NaIrSe2 (space group P-3m1) by DFT (LDA) => volume 19.9 Å³/atom
MnFe<sub>3</sub> (space group Pm-3n, No. 223) by MEAM (force field) => volume 12.1 Å³/atom
Cs<sub>2</sub>NaZnF<sub>6</sub> (space group Fm-3m, No. 225), pressurized to 8 GPa by HSEsol => volume 14.1 Å³/atom
La<sub>2</sub>PtCu (space group Amm2, No. 38), (100) plane strained biaxially by -3.6% by DFT-r2SCAN => volume 24.6 Å³/atom
zinc-blende Sn<sub>0.5</sub>Ge<sub>0.5</sub>, pressurized to 1 GPa by DFT-PBEsol => volume 28.0 Å³/atom
antiperovskite Sr<sub>3</sub>SnO (space group Pm-3m, No. 221) by MACE-MPA-0 (machine-learned potential) => volume 27.5 Å³/atom
Cs<sub>2</sub>PdBr<sub>4</sub> (space group I4/mmm, No. 139) by DFT-HSE06 => volume 44.3 Å³/atom
YRhAu<sub>2</sub> (space group P4/mmm, No. 123) by DFT-PBEsol => volume 17.6 Å³/atom
WNi<sub>3</sub>Zn<sub>2</sub> (space group P4/mmm, No. 123) by DFT-r2SCAN => volume 12.1 Å³/atom
Au<sub>5</sub>Sn (space group R32, No. 155) by r2SCAN-L => volume 19.0 Å³/atom; vs expt.: volume = 17.88 Å³/atom (diffraction)
Cu2CdSiSeTe3 (space group Cm) by DFT-r2SCAN => volume 26.5 Å³/atom
Pd3Cu (space group Pm-3m) by DFT-r2SCAN => volume 14.1 Å³/atom
NaF<sub>2</sub> (space group C2/m, No. 12) by DFT-r2SCAN => volume 12.5 Å³/atom
NiSn (space group P6<sub>3</sub>/mmc, No. 194) by r2SCAN+rVV10 => volume 16.8 Å³/atom; vs expt.: volume = 18.18 Å³/atom (diffraction)
ordered In<sub>0.75</sub>Al<sub>0.25</sub>Sb (space group P-43m, No. 215) by DFT-r2SCAN => volume 33.6 Å³/atom
Na<sub>3</sub>HF<sub>2</sub> (space group Immm, No. 71) by r2SCAN+D3(BJ)-ATM => volume 12.3 Å³/atom
Ga<sub>3</sub>AsSb<sub>2</sub> (space group P3m1, No. 156), pressurized to 4 GPa by DFT (LDA) => volume 24.5 Å³/atom
AgTaO3 (space group R-3c) by DFT-r2SCAN => volume 12.1 Å³/atom; vs expt.: AgTaO3 (R3c): volume = 12.10 Å³/atom (diffraction)
Ca<sub>3</sub>P<sub>2</sub> (space group P-3m1, No. 164) by DFT-r2SCAN => volume 26.7 Å³/atom
Pd<sub>2</sub>B (space group P6<sub>3</sub>/mmc, No. 194) by DFT-r2SCAN => volume 12.5 Å³/atom; vs expt.: Pd2B (Pnnm): volume = 12.47 Å³/atom (diffraction)
L12 NbIr<sub>3</sub> by PET-OMat-S (machine-learned potential) => volume 15.2 Å³/atom; vs expt.: volume = 14.72 Å³/atom (diffraction)
Ca2HgNP (space group P4/mmm) by DFT-HSE06 => volume 19.8 Å³/atom
TiPtSi (space group Pnma, No. 62) by PET-OMAD-S (machine-learned potential) => volume 14.5 Å³/atom
kotulskite (PdTe) (space group P63/mmc), -0.5% biaxial strain in the (0001) plane by TPSS => volume 21.5 Å³/atom; vs expt.: unstrained PdTe (P63/mmc): volume = 21.17 Å³/atom (diffraction)